Calculated properties

In experiments on GaAlO3 (alloy, R-3c), the band gap is 6.45 eV (film, XPS energy-loss onset).
Q: What does DD-RSH-CAM with spin-orbit coupling give for monoclinic GaAlO3 (space group C2/m)?
A: The calculated electronic band gap is 7.0 eV.

When ZrN (Fm-3m) is measured, the formation enthalpy is -365.3 kJ/mol (298 K, NIST-JANAF thermochemical tables).
Q: What does GGA-PBEsol give for rock-salt ZrN?
A: The formation enthalpy is -1.9 eV/atom.

Q: What does DD-RSH-CAM with spin-orbit coupling give for BaCu2GeSe4 (space group P3121)?
A: The calculated DD-RSH-CAM minimum direct gap minus fundamental gap is 0.14 eV.

Task: estimate the r2SCAN, for the best-conducting or the mean polarisation result for Sc5Sb4S (space group I4/m) (remark: above a zero of ε1 at 0.70 eV that is too damped to count).
Answer: energy of the lowest-lying plasmon mode for the most conducting or the mean polarization 16.17 eV